magnesium nickel oxide (Mg3NiO4) (space group Pm-3m) by r²SCAN → highest spin magnetic moment among all atomic sites 1.572 μB
YSc2Ir3 intermetallic (space group P4/mmm), (110) facet, 6.8 Å thin film by PET-OMat-S (machine-learned potential) → surface energy 1.55 J m⁻²
TaIr7 intermetallic (space group Fm-3m) by r²SCAN → average DOS within approximately ±0.4 eV of the Fermi level 0.704 states/eV per atom
AlN (space group R3m), C substituting for N (site 2 of 5), 1 in 35 by HSE06 → lattice parameter a 3.102 Å, c-axis length 37.60 Å, mean distance between the dopant and its 4 nearest neighbours 1.967 Å, ΔV/V (per-atom volumes) 0.542 %
zircon-type cerium(IV) orthosilicate, (110) facet, 4.9 Å thin film by HSEsol → calculated Eg 3.40 eV
reidite (zirconium orthosilicate) (space group I41/a), Cr-for-Zr substitution, substitution level 1/8 by r²SCAN → total magnetization of the cell 2 μB, highest spin magnetic moment among all atomic sites 2.056 μB
Si2SSe3 (space group Cm), I-for-Se substitution (site 1 of 3), substitution level 1/24 by M08-HX → calculated E_gap (HOMO-LUMO) 2.627 eV, total magnetization of the cell 1 μB, highest spin magnetic moment among all atomic sites 0.153 μB
double perovskite CdBa2TeO6 by HSE06 → calculated lowest direct bandgap 2.964 eV [experimental value: CdBa2TeO6 (I4/m): band gap = 3.3 eV (powder, diffuse reflectance)]
Nb2W5 intermetallic (space group R-3m), (0001) facet, 19.3 Å thin film by HSE06 → average DOS within approximately ±0.2 eV of the Fermi level 0.514 states/eV per atom
barium strontium tin sulfide (Ba2Sr2SnS5) (space group Cm) by TASK → average electron effective mass 0.29 m0
MgCu2O3 (space group Pmmn) by r²SCAN → lattice parameter a 4.021 Å, b-axis lattice constant 9.350 Å, c-axis length 3.179 Å [experimental value: a = 4, b = 9.35, c = 3.19 Å (diffraction, on the paper's own axes)]
CrSeI (space group P21/m), S-for-Se substitution, substitution level 1/8 by DD-r2SCANH → calculated largest gap near EF 1.409 eV, calculated E_gap (HOMO-LUMO) 1.409 eV, total magnetization of the cell 24 μB, highest spin magnetic moment among all atomic sites 3.289 μB